DFT results

SrPdSb (P63/mmc)
functional: r²SCAN
V/N: 27.5 Å^3/atom

rhombohedral ordered AlAs0.4P0.6 (R3m, #160)
functional: GFN1-xTB (tight binding)
V/N: 21.5 Å^3/atom

Cs2NaInCl6 (Fm-3m)
functional: GGA-PBEsol
V/N: 28.9 Å^3/atom

hexagonal Rh (P6_3/mmc, #194), (0001) plane strained biaxially by -1%
functional: r²SCAN
V/N: 13.5 Å^3/atom
measured: unstrained Rh (Fm-3m): volume = 13.75 Å³/atom (diffraction)

rhombohedral SnGeBi2Te5 (R3m, #160)
functional: vdW-DF3-opt1
V/N: 32.4 Å^3/atom

tetragonal AgCu2I4 (P-42m, #111), (001) plane strained biaxially by +1.2%
functional: r²SCAN
V/N: 32.8 Å^3/atom

orthorhombic Zn2CdTe3 (Cmc2_1, #36)
functional: Stillinger-Weber (force field)
V/N: 30.1 Å^3/atom

tetragonal CoPdCu2N (P4/mmm, #123), (001) plane strained biaxially by -3%
functional: SCAN+rVV10
V/N: 10.6 Å^3/atom